AgCuHgGeSe₄ in I4̄ / PET-MAD-S 1.6+D3(BJ) (machine-learned potential) / V/N 24.4 A^3/atom
ZrWSe₃Te in P3m1 / rVV10 / V/N 24.7 A^3/atom
ordered Sn₀.₅Ge₀.₄Si₀.₁ in I4̄ / DFT-HSE06 / V/N 28.4 A^3/atom
LaY₅Mo₂O₁₂ (lanthanum yttrium molybdenum oxide) in P1 / HISS / V/N 14.4 A^3/atom
PdSe₂F in C222₁ / r²SCAN-L / V/N 19.3 A^3/atom
CdHg3ZnTe5 in R3m / PET-OMAD-S (machine-learned potential) / V/N 33.2 A^3/atom
barium oxide in P4₂/mnm / SevenNet-0 (machine-learned potential) / V/N 28.2 A^3/atom
SrCaAuSb in F-43m / r²SCAN+rVV10 / V/N 28.1 A^3/atom
barium orthogermanate in I4/mmm / DFT (LDA) / V/N 14.2 A^3/atom
La-Ni-Zn compound La₂NiZn in Amm2, under an applied pressure of 4.5 GPa / PET-OMat-S (machine-learned potential) / V/N 23.1 A^3/atom
Zn₂SnSe₄ (zinc tin selenide) in I4̄, under an applied pressure of 6 GPa / OFR2 / V/N 22.3 A^3/atom
calcium hexafluorotitanate in Fm3̄m / DFT-PBEsol / V/N 17.4 A^3/atom [observed: CaTiF6 (R-3m): volume = 16.99 Å³/atom (diffraction)]
Ag2YInI6 in R3 / DFT (LDA) / V/N 34.2 A^3/atom
HgZn₇S₆Te₂ in P3m1, biaxial ε_∥ = +2%, (0001) plane / DFT-PBEsol / V/N 22.6 A^3/atom
Ti₂SSeTe₂ in P3m1, biaxial ε_∥ = -2.4%, (0001) plane / r²SCAN+rVV10 / V/N 23.4 A^3/atom
Ga₂AlInAs₃Sb in Cm / DFT (LDA) / V/N 24.9 A^3/atom
AgCu7 in P4/mmm / DFT-r2SCAN / V/N 12.2 A^3/atom
Ir2SnPb3 in Pn-3m / r²SCAN+SOC / V/N 23.5 A^3/atom
MgHgZnCdTe₄ in Cm, biaxial ε_∥ = -2%, (010) plane / DFT-PBEsol / V/N 31.8 A^3/atom
BaCaBeSb₂ (barium calcium beryllium antimonide) in Cmc2₁, biaxial ε_∥ = +0.8%, (100) plane / PET-OMat-S (machine-learned potential) / V/N 30.7 A^3/atom
Nb2Pd3 in Immm / DFT-PBEsol / V/N 15.5 A^3/atom
WC-type niobium nitride, biaxial ε_∥ = -2%, (101̄0) plane / DFT-r2SCAN / V/N 10.6 A^3/atom [observed: unstrained NbN (P-6m2): volume = 10.44 Å³/atom (diffraction)]
ZnSiO3 in R3c / DFT-HSE06 / V/N 8.4 A^3/atom [observed: ZnSiO3 (C2/c): volume = 11.05 Å³/atom (diffraction)]
rhombohedral barium titanate, biaxial ε_∥ = -1.6%, (112̄0) plane / MACE-MPA-0 (machine-learned potential) / V/N 13.2 A^3/atom [observed: unstrained BaTiO3 (R3m): volume = 12.83 Å³/atom (diffraction)]
Ta₂Nb₂CN in P3m1, biaxial ε_∥ = -2%, (0001) plane / DFT-r2SCAN / V/N 13.4 A^3/atom
TaNbTi₂C₂ (tantalum niobium titanium carbide) in P3m1 / TPSS / V/N 13.4 A^3/atom
In4Al2AsSb5 in P3m1, -1% biaxial strain in the (0001) plane / DFT-HSE06 / V/N 31.5 A^3/atom
Ni-Mg-Ga compound NiMgGa in Amm2 / DFT-r2SCAN / V/N 16.2 A^3/atom
δ-hafnium nitride, uniaxial strain ∥ [111]: +2.4% / OFR2 / V/N 11.5 A^3/atom [observed: unstrained HfN (Fm-3m): volume = 11.53 Å³/atom (diffraction)]
Pd-Zn-Ag-Cu compound PdZnAgCu in P4mm / r²SCAN+D3(BJ)-ATM+SOC / V/N 14.1 A^3/atom
MoNiAu2 in P4mm / DFT-PBEsol / V/N 14.8 A^3/atom
Sb3Te2 in R-3m / DFT-PBEsol / V/N 30.3 A^3/atom